Calculations on FeAu8 (#139) with r2SCAN yield a density of states within about 0.2 eV of the Fermi level of 0.470 states/eV per atom, a spin polarisation near the Fermi level of -45.40 % and a largest spin moment on one atom of 3.233 μB. As measured, unstrained Zn3V2O8 (Cmce) has a band gap of 2.96 eV (powder, UV-vis absorption edge with integrating sphere). Calculations on zinc orthovanadate (#166) (+2% biaxial strain in the (0001) plane, other dimensions held) with RS-DDH yield a theoretical band gap of 5.2 eV.